Calculated properties

crystal; space group; case; functional; result; experiment
Ti3GeO8; Cmmm; -; r2SCAN+rVV10; formation energy -3.0 eV per atom; -
ScZrNi2Sn2; R3m, No. 160; -; DFT-r2SCAN; "surface energy of the lowest termination of the easiest face 1.26 J/m²; work function of the lowest termination of the easiest face 4.17 eV"; -
Cu32Cd15ZnO64; I-4, No. 82; -; r2SCAN+U; magnetic moment 0.0 μB per atom; -
PtGeTe; P213; -; r2SCAN+rVV10; "density 10.64 g/cm³; energy above competing phases 24 meV/atom; cohesive energy 4.71 eV/atom"; -
TaGe; P213, No. 198; interstitial P; DFT-r2SCAN; "binding energy of one added P atom -2.45 eV; volume that one added P atom takes up 13.8 Å³; change of the cell's net moment with one P atom added 0.00 μB"; -
SrGeO4H2; I-42d, No. 122; -; DFT-HSE06; "calculated least direct gap 6.25 eV; calculated band gap with spin-orbit coupling 6.16 eV"; -
Cd4ZnO5; I4/m, No. 87; -; DFT-HSE06; volume 12 Å³ per atom; -
Cd2SnO4; Pbam; -; DFT-r2SCAN; electronic permittivity by r2SCAN 4.69; -
LuGaO3; P63cm, No. 185; -; TASK; calculated band gap 4.3 eV; -
Li4Ta3NbO12; R3, No. 146; -; G0W0@r2SCAN; calculated band gap by G0W0 5.66 eV; LiNb0.25Ta0.75O3 (alloy, R3c): band gap = 4.18 eV (diffuse reflectance)
Li3Sc5Te8(12-32) surface; R-3m, No. 166; -; r2SCAN+rVV10; surface energy 0.7 J/m²; -
Dy2FeCo2; Immm; -; DFT-r2SCAN; mean energy of a set of vacancies 1.70 eV; -
Na24Er7GaBr48; P-1, No. 2; -; DFT-r2SCAN; electronic permittivity by r2SCAN 3.12; -
Sn3Si; P-4m2, No. 115; -; r2SCAN+rVV10; magnetic moment 0.0 μB per atom; -
Sr2CdO3; Immm, No. 71; -; DFT-r2SCAN; "density 5.93 g/cm³; energy above competing phases 22 meV/atom; cohesive energy 4.58 eV/atom"; -
Be15SnGe16P32; P-4; -; DFT-HSE06; "density 3.54 g/cm³; energy above competing phases 39 meV/atom"; -
RuB4; Pmmn; -; r2SCAN+rVV10; "density 5.96 g/cm³; energy above competing phases 96 meV/atom; cohesive energy 6.47 eV/atom; states at Fermi level 0.05 per eV per atom"; -
MgRuO4; P2/c; interstitial Na; DFT-r2SCAN; change of the cell's net moment with one Na atom added 1 μB; -
Cu2InAlSeS3; P1, No. 1; -; DFT-HSE06; formation energy -0.8 eV per atom; -
AgCdGaTe3; C2221, No. 20; -; DFT-HSE06; calculated band gap 1.2 eV; -
YCu6Al6; Immm, No. 71; -; DFT-r2SCAN; bulk modulus 124 GPa; -
RbLuZnSe3; Cmcm; -; r2SCAN+rVV10; volume 27 Å³ per atom; -
LiAl12(112) surface; I4/mmm, No. 139; -; DFT-r2SCAN; work function 4.1 eV; -
Y5Ge6; Cmmm; (151) surface; DFT-r2SCAN; work function 3.7 eV; -